Simulation summary

Compound  Space group  Case  experimental value  Theory  Remark  Result
orthorhombic PdFePt2Ni4  Pmmm  -  -  LDA  -  total magnetic moment per atom 0.73 Bohr magnetons per atom
trigonal In8Se5S3  P3m1  -  -  r2SCAN+D3(BJ)  -  electron effective mass m* 0.15 m0
monoclinic Si5GeP8  Pm  -  -  PET-OMat-S (machine-learned potential)  -  lowest ω_opt(Γ) (< 0 if imaginary) -138.3 cm^-1
tetragonal Ag4VO4  I-4  -  -  PBE  -  computed band gap 0.00 eV
trigonal Hf2Ta2TiSe10  P3m1  -  -  RPBE  doubtful: it includes the strain energy of another functional's geometry  E_form -0.96 eV atom⁻¹
rhombohedral Ni2Ti2N3F3  R3  +2% biaxial strain in the (0001) plane, other dimensions held  -  PBE  -  total magnetic moment per atom 0.40 Bohr magnetons per atom
Hg2STe  P3m1  +2% uniaxial strain along [0001]  -  PBEsol  without LO-TO splitting  highest-frequency Γ mode without LO–TO splitting 234 cm^-1
trigonal GaTaCGe  P3m1  at 1.5 GPa  -  PBEsol  -  V/N 15.6 Å^3/atom
tetragonal NaSnHBr2  P4/mmm  -  -  PET-MAD-S 1.6 (machine-learned potential)  -  elastic stiffness constant C11 68.43 GPa; elastic stiffness constant C12 19.91 GPa; elastic stiffness constant C13 -0.13 GPa; elastic stiffness constant C33 54.56 GPa; elastic stiffness constant C44 -2.51 GPa
SrMg2N2  P4mm  -1.5% uniaxial strain along [100]  -  GW (G0W0 from PBE)  -  computed lowest direct band-gap energy E_dir 2.158 eV
tetragonal LaAgTa2O7  I-4m2  -  -  PBE  -  E_form -2.63 eV atom⁻¹
MoTaS4  -  ultrathin sheet  -  PBEsol  -  nearest-neighbor distance averaged over all atoms 2.414 Å; thickness t measured between outermost atomic centres 3.112 Å; cell parameter a 3.232 Å; b 5.608 Å; average nearest-neighbor distance at the 6-coordinate Ta site 2.440 Å
rhombohedral TiBiFe2O6  R3  at 12 GPa  -  revPBE  -  total magnetic moment per atom 0.00 Bohr magnetons per atom
rhombohedral Al5BN6  R3  +2.4% uniaxial strain along [0001], other dimensions held  -  PBEsol  -  computed lowest direct band-gap energy E_dir 4.199 eV
rhombohedral Al4PAs2Sb  R3m  -  -  PBEsol  doubtful  low-frequency dielectric constant 12.0
HfZrO4  C2/m  -  -  PBE  -  V/N 10.9 Å^3/atom
orthorhombic Li4SnSiSb4  Amm2  -  -  PBEsol  -  DOS within ~0.2 eV of EF 0.275 states/eV per atom
monoclinic TiV3O8  Cm  -  -  rSCAN  -  total magnetic moment per atom 0.25 Bohr magnetons per atom
tetragonal GaAlP2  P-4m2  -  -  LDA  -  V/N 20.1 Å^3/atom
TaVO5  Cmmm  -  -  r2SCAN  -  largest O–ligand distance in the first coordination shell 1.926 Å
α-NaS  P-62m  at 0.5 GPa  NaS (P63/mmc) at ambient pressure: highest zone-centre phonon 450 cm⁻¹ (powder, Raman)  PBE  without LO-TO splitting  highest-frequency Γ mode without LO–TO splitting 462 cm^-1
tetragonal InGa4As2Sb3  I-4m2  -  -  PET-OMAD-S+D3(BJ) (machine-learned potential)  -  lowest ω_opt(Γ) (< 0 if imaginary) 29.82 cm^-1
monoclinic Pb3HfTi2O9  Pm  -  -  PBEsol  doubtful  electron effective mass m* 1.01 m0
tetragonal GePb3  P-4m2  at 3 GPa  -  PBE  -  DOS within ~0.2 eV of EF 0.261 states/eV per atom
cubic HfO2  Fm-3m  -  HfO2 (monoclinic, P21/c): highest zone-centre phonon 774 cm⁻¹ (highest Raman-active mode, Raman spectroscopy)  PET-MAD-S 1.6 (machine-learned potential)  without LO-TO splitting  highest-frequency Γ mode without LO–TO splitting 599 cm^-1
orthorhombic SbTaCl8  Cmmm  at 1 GPa  -  optB88-vdW  -  electron effective mass m* 0.55 m0
rhombohedral SiGe  R-3m  +1.5% biaxial strain in the (0001) plane  -  PBEsol  doubtful: the gap is so narrow that the bands may be inverted  electron effective mass m* 0.04 m0
monoclinic CaMgCd2Cl8  P2/m  -  -  r2SCAN+D3(BJ)  -  electron effective mass m* 0.48 m0
orthorhombic IrCu3  Cmmm  at 4 GPa  -  optB88-vdW  -  DOS within ~0.2 eV of EF 0.543 states/eV per atom; average Fermi velocity 5.319 10⁵ m/s
orthorhombic TmEr2Mn13B2  Cmmm  -  -  PBE  -  V/N 13.3 Å^3/atom
Cd3ZnBr8  -  ultrathin sheet, on the lattice of Cd3ZnCl8  -  HSE06@PBE  -  conduction band minimum below the vacuum level 2.77 eV
tetragonal Cd2MgWO6  I4/m  -  -  PET-MAD-S 1.6 (machine-learned potential)  without LO-TO splitting  highest-frequency Γ mode without LO–TO splitting 878 cm^-1